| compound | space group | system | theory | remark | result | observed |
|---|---|---|---|---|---|---|
| AgInTe2 (silver indium telluride) | I-42d | - | DFT-PBEsol | doubtful: the gap is so narrow that the bands may be crossed or inverted | theoretical band gap 0.08 eV | band gap 0.96 eV |
| LuH2 (lutetium hydride) | Fm-3m | lattice fixed to that of LaH2 | DFT-PBE | - | density of states within about 0.2 eV of the Fermi level 0.255 states/eV per atom; mean Fermi velocity 6.163 10⁵ m/s | - |
| ordered Ga0.5In0.5N | R-3m | - | revPBE | - | formation energy 0.34 eV/atom | - |
| intermetallic Ag2CuIn | I-4m2 | - | DFT (r2SCAN) | - | lowest optical phonon at the zone centre (negative if imaginary) 94.16 cm⁻¹ | - |